Computed values

formula	symmetry	case	functional	remark	result	lab value
monoclinic InB$_{2}$N$_{3}$	C2/m	-	r2SCAN+rVV10	doubtful: the cells may differ in a second way, such as a distortion that only some of them made, so their differences needn't come from the stated change	CBM effective mass 0.36 m_0	-
rhombohedral ScY$_{3}$O$_{6}$	R-3	-	PBE	-	E$_{form}$ -3.7 eV atom⁻¹	-
indium arsenide (InAs)	-	[001]–[110] shear strain: +2.25%	revPBE	-	theoretical E$_{gap}$ 0.0 eV	unstrained InAs (zinc blende, F-43m): band gap 0.42 eV
orthorhombic AgMo	Cmmm	-	PBEsol	-	E$_{form}$ 0.5 eV atom⁻¹	-